{"formula": "La2ThO4Te", "sg": "P4/nmm, #129", "xc": "r2SCAN meta-GGA", "ρ_calc [g/cm³]": 7.53, "decomposition energy (negative if stable) [meV/atom]": 13, "E_coh [eV/atom]": 7.05}
{"formula": "Pt9Si", "sg": "Cmmm, #65", "xc": "r2SCAN meta-GGA", "solar absorptance of a flat surface [%]": 27, "localised surface plasmon Q factor (−ε_1/ε_2) for 633 nm light": 0.73, "R(633 nm) [%]": 71, "luminous transmittance in daylight (10 nm film) [%]": 21, "absolute reflectance anisotropy between polarizations at 633 nm [points]": 8, "mean imaginary relative permittivity ε″ due to interband transitions in the 800–2500 nm range": 50.8}
{"formula": "α-magnesium antimonide", "xc": "HSE06 hybrid DFT", "theoretical minimum direct band gap [eV]": 1.83}
{"formula": "NaTlTe2", "sg": "I4/mcm, #140", "xc": "r2SCAN+rVV10", "ρ_calc [g/cm³]": 6.43, "decomposition energy (negative if stable) [meV/atom]": 58, "E_coh [eV/atom]": 2.63}
{"formula": "ThCoH4", "sg": "F-43m, #216", "xc": "r2SCAN meta-GGA", "E_coh [eV/atom]": 3.64}
{"formula": "aluminum bromide", "sg": "Imm2, #44", "xc": "HSE06 hybrid DFT", "theoretical band gap E_g [eV]": 4.19}
{"formula": "ZrO(C4O4)", "sg": "P4/m, #83", "xc": "r2SCAN meta-GGA", "V/N [Å3/atom]": 14.8}
{"formula": "BeSi2As2", "sg": "I4_1/amd, #141", "xc": "PBEsol, fully quasi-harmonic", "mean linear thermal expansion coefficient at 300 K (full QHA, PBEsol) [×10⁻⁶ K⁻¹]": 3.9}
{"formula": "K2GeF6", "sg": "P-3m1", "xc": "r2SCAN meta-GGA", "formation enthalpy [eV/atom]": -3.00, "expt.": "formation enthalpy -2603 kJ/mol (at 298 K, by solution calorimetry)"}
{"formula": "Mg9Se8I2", "sg": "P-3m1, #164", "xc": "r2SCAN meta-GGA", "V/N [Å3/atom]": 22.7}
{"formula": "BaSr2TiO5", "sg": "P4/mmm, #123", "xc": "r2SCAN meta-GGA", "ε(0)": 76.8}
{"formula": "TlAsO3", "sg": "P-31m, #162", "xc": "r2SCAN meta-GGA", "CBM effective mass [mₑ]": 0.42}
{"formula": "TlReO4", "sg": "I41/a", "xc": "r2SCAN+rVV10", "ρ_calc [g/cm³]": 7.18, "decomposition energy (negative if stable) [meV/atom]": -154, "E_coh [eV/atom]": 5.28, "expt.": "TlReO4 (phase not stated): density 6.89 g/cm³"}
{"formula": "tetragonal diplatinum silicide", "xc": "phonons alone in PBEsol, at 300 K", "electron mean free path at 300 K [nm]": 36.1}
{"formula": "NdTiO2N", "sg": "Pnma", "xc": "r2SCAN meta-GGA", "V/N [Å3/atom]": 11.9}
{"formula": "RbPH2", "sg": "P2_1/m, #11", "xc": "HSE06 hybrid DFT", "V/N [Å3/atom]": 23.6}
{"formula": "BaAl2Te4", "sg": "I422, #97", "xc": "HSE06 hybrid DFT", "theoretical band gap E_g [eV]": 2.24}
{"formula": "rubidium tin bromide", "sg": "R3c, #161", "xc": "HSE06 hybrid DFT", "theoretical band gap E_g [eV]": 2.72}
{"formula": "LiGe2N3", "sg": "Cmc2_1, #36", "xc": "r2SCAN meta-GGA", "m_h* along the heaviest direction [mₑ]": 6.05, "separation ΔE between the top valence band and the next lower band at the hole band edge [eV]": 0.06, "minimum direct CB1–CB2 splitting near the CBM [eV]": 1.86, "minimum VB1–VB2 splitting over states near the VBM [eV]": 0.00}
{"formula": "Lu2NiRu", "sg": "Fm-3m, #225", "case": "wavelength: 633, thickness: 10", "xc": "PBEsol, for the best-conducting or the mean polarisation", "lowest plasmon energy for the most conductive or the average polarisation [eV]": 11.63}
{"formula": "Cs2MgHfO4", "sg": "I-4, #82", "xc": "r2SCAN meta-GGA", "remark": "without LO-TO splitting", "top zone-centre optical mode [cm^-1]": 796}
{"formula": "KAsBr6", "sg": "R-3, #148", "xc": "r2SCAN+rVV10", "magnetic moment per atom [μB/atom]": 0.00}
{"formula": "SrZnSb2", "sg": "P4/nmm", "xc": "DFT (PBEsol)", "formation enthalpy [eV/atom]": -0.58}
{"formula": "MoSBr", "sg": "F-43m", "xc": "r2SCAN meta-GGA", "V/N [Å3/atom]": 21.0}